Within r2SCAN, HfMnSb2 [P-3m1] is found to have a cell volume per atom of 23.4 Å³ per atom.
Within r2SCAN, Ba₂SiS₄ (barium orthothiosilicate) [Pnma, #62] is found to have a cell volume per atom of 26.5 Å³ per atom.
ordered Ga₀.₁₂₅Al₀.₈₇₅N [Cm, #8] was studied in r2SCAN, where its cell volume per atom equals 10.5 Å³ per atom.
Al1 Fe5 Si4 [P2₁, #4] was studied in r2SCAN, where its cell volume per atom equals 11.3 Å³ per atom.
Within r²SCAN+D4, Li₂TeO₃ (lithium tellurite) [C2/c, #15] is found to have a cell volume per atom of 13.3 Å³ per atom. As measured, Li2TeO3 (C2/m) has a volume of 27.53 Å³/atom (diffraction).
Ca2 Ge3 O8 [C2/m, #12] was studied in r2SCAN, where its cell volume per atom equals 11.7 Å³ per atom.
O5 Ti2 V1 [Cc, #9] was studied in r²SCANh, where its cell volume per atom equals 10.5 Å³ per atom.
Within r²SCAN+U, Mn1 Ni7 O48 Ta16 [C2/m, #12] is found to have a cell volume per atom of 11.4 Å³ per atom.
Within r²SCANh, Bi6 Ga1 La17 O36 [P1, #1] is found to have a cell volume per atom of 17.9 Å³ per atom.
Within r²SCAN+rVV10, Nb1 S4 Tl3 [I4̄3m, #217] is found to have a cell volume per atom of 27.8 Å³ per atom.
C2 Cr1 Ti1 [R3̄m, #166] was studied in PBEsol, where its cell volume per atom equals 8.9 Å³ per atom.
Pt1 Zn1 Zr1 [Pnma, #62] was studied in r2SCAN, where its cell volume per atom equals 17.4 Å³ per atom.
Within r²SCAN+U, thortveitite-type zinc pyrovanadate is found to have a cell volume per atom of 12.1 Å³ per atom. In experiments on it, the volume is 12.71 Å³/atom (diffraction).
Na1 Pb7 Sn8 Te16 [Cm, #8] (nonmagnetic calculation) was studied in HSEsol, where its cell volume per atom equals 32.0 Å³ per atom.
Fe1 Ge2 Zr1 [Pbam, #55] was studied in r2SCAN, where its cell volume per atom equals 15.9 Å³ per atom.
Within r²SCAN+U+rVV10, Cl10 Li4 Mn3 [C2/m, #12] is found to have a cell volume per atom of 20.0 Å³ per atom.
Ni1 P1 Sm1 [P6₃/mmc, #194] was studied in r2SCAN, where its cell volume per atom equals 17.7 Å³ per atom.
Within HSE06+D3, Ag2ZnGeSe4 [I-4] is found to have a cell volume per atom of 23.9 Å³ per atom.
Within r2SCAN, La2Zn5Al [Amm2] is found to have a cell volume per atom of 20.4 Å³ per atom.
Ac1 Au3 Zn2 [Cmcm, #63] was studied in r2SCAN, where its cell volume per atom equals 20.9 Å³ per atom.
Pd3B [Pnma] was studied in r2SCAN, where its cell volume per atom equals 12.7 Å³ per atom. As measured, it has a volume of 12.49 Å³/atom (diffraction).
Ti2NiSi2 [C2/m] was studied in r2SCAN, where its cell volume per atom equals 13.8 Å³ per atom.
C1 La3 Sb1 [P6₃/mmc, #194] was studied in r2SCAN, where its cell volume per atom equals 27.6 Å³ per atom.
Mo1 O4 Zr1 [P2/c, #13] was studied in r²SCAN+U, where its cell volume per atom equals 12.1 Å³ per atom.